| Compound | Symmetry | Case | Functional | Remark | Result | observed |
|---|---|---|---|---|---|---|
| Pt3Si2 | P-3m1 | - | WC | - | density of states N(E) averaged over approximately E_F ± 0.2 eV 0.368 states/eV per atom | - |
| BiLaBa2O6 | #148 | - | LDA | doubtful | hole effective mass (harmonic mean over directions) 1.616 m_e | - |
| HfAu3 | I4/mmm | - | r2SCAN | - | density ρ 17.71 g cm⁻³; average nearest-neighbor distance 2.898 angstrom; unit cell dimension a 4.320 angstrom; lattice parameter c 7.730 angstrom; average of the 12 shortest interatomic distances from the Hf site 2.951 angstrom | - |
| NbV2In | P4/mmm | - | r2SCAN+rVV10 | - | density of states N(E) averaged over approximately E_F ± 0.4 eV 0.785 states/eV per atom; energy relative to the composition-weighted average of Nb3In and V3In in their P4/mmm forms 42.72 meV/atom | - |
| Mg2Cd3Se5 | I-4m2 | +1% biaxial strain in the (001) plane | r2SCAN | - | calculated direct gap E_g,dir 1.801 eV | - |
| FeBaSO6 | #149 | - | SevenNet-l3i5 (machine-learned potential) | - | Voigt–Reuss–Hill shear modulus 33.60 GPa; Young's modulus E in the Hill approximation 90.20 GPa; single-crystal elastic constant C11 169.8 GPa; single-crystal elastic constant C12 99.36 GPa; single-crystal elastic constant C13 55.57 GPa; single-crystal elastic constant C33 123.5 GPa | - |
| AgPtRhNb | #119 | - | r2SCAN | - | density of states N(E) averaged over approximately E_F ± 0.2 eV 0.413 states/eV per atom; mean carrier speed at the Fermi energy 5.704 10⁵ m/s; directionally averaged bare plasma frequency 4.962 eV; bare in-plane plasma frequency ω_p,ab 4.496 eV; intraband plasma frequency ω_p (E ∥ c) 5.782 eV; direction-averaged resistivity scaling figure of merit (ρ_0λ) 12.22 10⁻¹⁶ Ω m² | - |
| GaAl5Te6 | #8 | - | rVV10 | - | bulk elastic modulus 24 GPa | - |
| ZrW2O8 (zirconium tungstate) | #164 | - | r2SCAN+D3(BJ) | - | min. optical phonon freq. at Γ (imag. as negative) 27.76 cm⁻¹ | - |
| Zr2Hf4Mg3 | #2 | at 3 GPa | r2SCAN | - | min. optical phonon freq. at Γ (imag. as negative) 82.05 cm⁻¹ | - |
| LaLuV2O8 | I-4m2 | - | PBEsol | - | electron band mass 1.15 m_e | - |
| SnHf2SiO8 | C2/m | - | MS-PBEl | - | hole effective mass (harmonic mean over directions) 1.917 m_e | - |
| B2 NiMn | Pm-3m | +4.5% uniaxial strain along [111] | r2SCAN+SOC | - | total magnetic moment per atom 2.41 μ_B/atom | - |
| Sc3PTe2 | #139 | on the lattice of In3PTe2 | HSE06 | without LO-TO splitting | ω_max(Γ) 401 cm⁻¹ | - |
| ordered Hf1.5Zr0.5CN | #65 | - | LDA | - | atomic volume 11.7 Å³/atom | - |
| ZnTe (zinc telluride) | #181 | +1.2% biaxial strain in the (11-20) plane | PBEsol | - | total energy per atom referenced to zero strain 2.110 meV/atom; average in-plane normal stress (+ tensile, − compressive) 1.211 GPa | - |
| ordered ZnSiPSb0.5As0.5 | #5 | - | PBEsol | doubtful | electron band mass 0.22 m_e | - |
| GaAlPBi | #25 | - | PET-MAD-S 1.6 (machine-learned potential) | - | enthalpy of formation -0.20 eV/atom | - |
| PbSnSr6NF | #216 | - | HSE06 | - | enthalpy of formation -1.21 eV/atom | - |
| FeMn2Ti3 | #123 | +1.5% biaxial strain in the (001) plane | PBEsol | - | density of states N(E) averaged over approximately E_F ± 0.2 eV 0.826 states/eV per atom; spin polarisation of the electronic states near the Fermi level -37.74 %; maximum site-projected spin moment 0.796 Bohr magnetons; total energy per atom referenced to zero strain 6.505 meV/atom; average in-plane normal stress (+ tensile, − compressive) 5.534 GPa | - |
| RuCrZrMo | #99 | - | LAK | doubtful: it includes the strain energy of another functional's geometry | enthalpy of formation 0.06 eV/atom | - |
| YInO3 (yttrium indate) | #8 | - | PBEsol | - | ε(0) 22.3 | YInO3 (P63cm): static permittivity 10 (295 K, impedance spectroscopy) |
| ordered CdS0.8Se0.2 | #160 | at 8 GPa | PBEsol | - | atomic volume 22.8 Å³/atom | - |
| Hf3PtS3Se5 | P3m1 | -2% biaxial strain in the (0001) plane | HSE06 | - | calculated direct gap E_g,dir 1.581 eV | - |